First-principles data

Task: estimate the DFT-PBEsol result for N6 Ti3 W1 in Cmc21.
Answer: volume 10.6 Å³/atom

Task: estimate the HSE06+D3(BJ) result for SO3 in P21/c (+2.25% shear strain between [001] and [010]).
Answer: calculated band gap 7.50 eV

Task: estimate the DFT-PBEsol result for CaV2O6 in P-31m.
Answer: formation energy -2.60 eV/atom
Experimentally, CaV2O6 (C2/m) has a formation enthalpy of -2329.3 kJ/mol, or -2.6824 eV/atom (single crystal, 298 K).

Q: What does MACE-MPA-0 (machine-learned potential) give for Nb1 Pt3 in I4/mmm?
A: The volume is 16.0 Å³/atom.
Experiment gives Nb1 Pt3 (P21/m) a volume of 15.35 Å³/atom (diffraction).

Q: What does HSE06+D3 give for Hf2 Se7 Te1 Zr2 in Pm (-0.75% uniaxial strain parallel to [100])?
A: The lattice constant a is 6.491 Å, the lattice constant b is 3.795 Å, the lattice constant c is 12.84 Å, the density is 6.405 g/cm³, the mean distance to the nearest neighbour is 2.676 Å and the shortest distance from Hf to its first shell of neighbours is 2.641 Å.

Task: estimate the DFT-PBEsol result for ordered Sn0.375Ge0.375Si0.25 in R3m.
Answer: volume 26.2 Å³/atom

Task: estimate the DFT-HSE06 result for In2 Rb1 Se4 Tl1 in P-6m2.
Answer: calculated smallest direct gap 1.701 eV and hole mass (harmonic mean over directions) 0.738 m_e

Task: estimate the MACE-MPA-0 (machine-learned potential) result for BaLaTi2O6 in P4/mmm.
Answer: formation energy -3.34 eV/atom

Task: estimate the SevenNet-0 (machine-learned potential) result for Ir2 S1 Se1 Sn2 in Pc (ε_biax = -2.4% in the (010) plane).
Answer: energy relative to the unstrained cell 9.663 meV/atom and mean in-plane stress, positive in tension -3.321 GPa

Q: What does PET-OMat-S (machine-learned potential) give for Al1 Ca2 Cu3 Pb4 in P-4m2?
A: The lowest optical phonon at the zone centre (negative if imaginary) is -46.86 cm⁻¹.

Task: estimate the rSCAN result for Br2 Cl4 Hf1 Rb2 in C2/m.
Answer: calculated smallest direct gap 4.151 eV

Q: What does TASK give for ordered Zr0.25Ti0.75Te2 in R-3m (remark: doubtful)?
A: The density of states within about 0.4 eV of the Fermi level is 0.313 states/eV per atom.